[PET-OMat-S (machine-learned potential)] (10-10)-oriented Ga2InRhSc4 surface (R-3m, rhombohedral), thickness t = 5.5 Å: E_surf = 1.15 J/m²
[DFT-LDA] Ru5MoTaW (Cm, monoclinic): calculated bandgap energy = 0.00 eV
[SevenNet-0 (machine-learned potential)] (100)-oriented CdK2GeO4 surface (I-4, tetragonal), thickness t = 8.8 Å: E_surf = 0.48 J/m²
[vdW-DF-cx] TlInAl2Po4 (I422): bulk modulus B_0 = 27 GPa
[rVV10] ordered W0.75Mo0.25S1.5Se0.5 (P-6m2, hexagonal), neutral W vacancy defect (next to 6 S), 36-site supercell, all Δμ = 0 relative to the elemental phases: defect formation energy = 4.99 eV
[MACE-MPA-0 (machine-learned potential)] Bi3SbSe6 (P21/m, monoclinic): polycrystalline shear modulus in the Voigt-Reuss-Hill approximation = 8.00 GPa, polycrystalline Young's modulus (Hill) = 21.32 GPa, Poisson's ratio ν_H in the Hill approximation = 0.332, isotropic aggregate V_P = 2.203 km s⁻¹, transverse wave speed c_T in a polycrystalline solid = 1.106 km s⁻¹, Debye temperature (elastic) = 117.5 K
[DFT-LDA] (11-20)-oriented CoTiSi4 surface (R-3m, rhombohedral), thickness t = 7.2 Å: density of electronic states g(E) within roughly 0.2 eV on either side of the Fermi level = 0.658 states/eV per atom
[DFT (PBEsol)] Ti3AsSe3 (P63/m): elastic constant C33 = 134.5 GPa, elastic constant C44 = 58.76 GPa, Poisson's ratio ν_H in the Hill approximation = 0.235, isotropic aggregate V_P = 4.922 km s⁻¹, transverse wave speed c_T in a polycrystalline solid = 2.898 km s⁻¹, Debye temperature (elastic) = 346.9 K
[HSE06 hybrid DFT] SrMg2Pt (Cmcm): calculated bandgap energy = 0.00 eV
[HSE12] C40 niobium digermanide, Ti dopant on a Nb site, on 1 of 9 sublattice sites: density of electronic states g(E) within roughly 0.4 eV on either side of the Fermi level = 0.257 states/eV per atom
[r2SCAN meta-GGA] beta-PbLi, neutral antisite Pb on the Li sublattice, calculated in a cell of 32 atoms: average outward displacement of the defect's nearest neighbors = 0.155 Å, maximum change in position of a host atom = 0.155 Å
[r2SCAN meta-GGA] IrMgBa2O6 (Fm-3m, cubic), Sr dopant on a Mg site, on 1 of 4 sublattice sites (remark: not the ground state): density of electronic states g(E) within roughly 0.4 eV on either side of the Fermi level = 0.332 states/eV per atom, spin polarisation near the Fermi level = 32.82 %, maximum site-projected spin moment = 1.480 Bohr magnetons
[r2SCAN meta-GGA] Ti2V2GeSi (P4mm), Zr substituting for V, 1 in 8: cell parameter a = 3.584 Å, lattice constant c = 7.054 Å, avg. dopant–NN distance (8 neighbors) = 2.647 Å, relative change in volume per atom = 3.015 %
[DFT (PBEsol)] Ag4Al5 (C2/m), Pb substituting for Ag (next to 5 Ag and 7 Al), 1 in 12 (remark: doubtful): ΔE_sub = 1.13 eV
[MACE-MPA-0 (machine-learned potential)] HfZrTiSe6 (Cm) (remark: doubtful: it includes the strain energy of another functional's geometry): ΔE_mix vs. C2/m Zr2TiSe6 and C2/m Hf2TiSe6 = -0.049 meV per atom
[DFT (PBEsol)] (10-10)-oriented ZnCaO2 surface (P3121, trigonal), thickness t = 11.0 Å: E_surf = 1.00 J/m²
[DD-RSH-CAM] barium molybdate (BaMoO4) (I41/amd, tetragonal): calculated widest DOS gap near the Fermi level E_F = 7.740 eV, calculated highest occupied to lowest unoccupied eigenvalue gap = 7.740 eV [experiment: BaMoO4 (I41/a): band gap 4.43 eV (Urbach fit of absorption edge)]
[DFT-LDA] V3C2 (R-3c, rhombohedral), neutral C vacancy defect, calculated in a cell of 40 atoms: density of electronic states g(E) within roughly 0.4 eV on either side of the Fermi level = 0.590 states/eV per atom
[PBEsol0] CdHgTe2 (I-42d), Au substituting for Cd, 1 in 8: maximum site-projected spin moment = 0.254 Bohr magnetons
[HSE06 hybrid DFT] (11-20)-oriented Ga2AgAu2Sc surface (P-3m1, trigonal), thickness t = 4.4 Å: density of electronic states g(E) within roughly 0.2 eV on either side of the Fermi level = 0.491 states/eV per atom
[TM] (110)-oriented Pb7S3Se4 surface (C2/m, monoclinic), thickness t = 8.3 Å: ionization potential = 4.79 eV
[HSE06 hybrid DFT] tetragonal zinc orthotitanate, Ga dopant on a Ti site, on 1 of 4 sublattice sites: maximum site-projected spin moment = 0.156 Bohr magnetons
[MVS] Zn2AgPt2, thin (100)-oriented layer, thickness ≈ 7 Å, indices referred to the ordered cell, Rh substituted for the outermost Pt: E_vac − E_F = 4.27 eV
[r2SCAN+rVV10] Pd2Te (I4/mmm): ΔE_f = -0.26 eV per atom